First-principles data

α-quartz silica (space group #154) / rigid-ion Morse (force field) / atomic volume 12.7 Å^3/atom; vs expt.: volume 12.58 Å³/atom (298 K, diffraction)
elpasolite Rb2KGaF6 / PBEsol / atomic volume 17.0 Å^3/atom